Computed values

Calculations on YAlB2N4 [P3m1] with rev-vdW-DF2 yield a mean atomic volume of 9.4 Å³/atom. With GGA-PBEsol, we obtain for Ag2PdSn [Pm] (-2% uniaxial strain along [001]) a mean atomic volume of 17.1 Å³/atom. With EAM (force field), we obtain for Pd4Au3Ag [C2/m] (+1.5% biaxial strain in the (100) plane) a mean atomic volume of 15.9 Å³/atom. Calculations on trigonal Co10NiCu [P3m1, No. 156] (+1.6% biaxial strain in the (0001) plane) with MACE-MPA-0 (machine-learned potential) yield a mean atomic volume of 11.2 Å³/atom. With Stillinger-Weber (force field), we obtain for triclinic Hg4S2SeTe [P1, No. 1] (P1 order with 50% unlike pairs) a mean atomic volume of 27.8 Å³/atom. With GGA-PBEsol, we obtain for orthorhombic ordered Zr0.25Ti0.75Si2 [Amm2, No. 38] (+1.6% uniaxial strain along [010]) a mean atomic volume of 14.6 Å³/atom. Calculations on cubic CsLiMoS4 [F-43m, No. 216] with r2SCAN meta-GGA yield a mean atomic volume of 40.3 Å³/atom. With DFT-LDA, we obtain for tetragonal BaTiO3 [P4mm] a mean atomic volume of 12.3 Å³/atom. In experiments on BaTiO3 (P4mm), the volume is 12.86 Å³/atom (diffraction). With GGA-PBEsol, we obtain for rhombohedral ordered InP0.4As0.6 [R3m, No. 160] a mean atomic volume of 27.1 Å³/atom. With MACE-MPA-0 (machine-learned potential), we obtain for orthorhombic Hf2ZrNbO8 [Pmm2, No. 25] (+1.2% biaxial strain in the (010) plane) a mean atomic volume of 11.4 Å³/atom. Calculations on V2AlO4 [Imma] with r2SCAN meta-GGA yield a mean atomic volume of 10.3 Å³/atom. Measurements on V2AlO4 (Fd-3m) find a volume of 9.82 Å³/atom (diffraction). With r2SCAN meta-GGA, we obtain for hexagonal ZrTi5 [P-6m2, No. 187] (at 10 GPa) a mean atomic volume of 16.9 Å³/atom. With PET-MAD-S 1.6 (machine-learned potential), we obtain for tetragonal Si2Bi2O [I4/mmm, No. 139] (at 2 GPa) a mean atomic volume of 29.3 Å³/atom. Calculations on orthorhombic CoAg2Cu [Pmm2, No. 25] with EAM (force field) yield a mean atomic volume of 14.6 Å³/atom. Calculations on rhombohedral Al4NPAs2 [R3m, No. 160] with PET-OMat-S (machine-learned potential) yield a mean atomic volume of 19.4 Å³/atom. Calculations on monoclinic NaCrP2S7 [C2, No. 5] with GGA-PBE yield a mean atomic volume of 24.9 Å³/atom.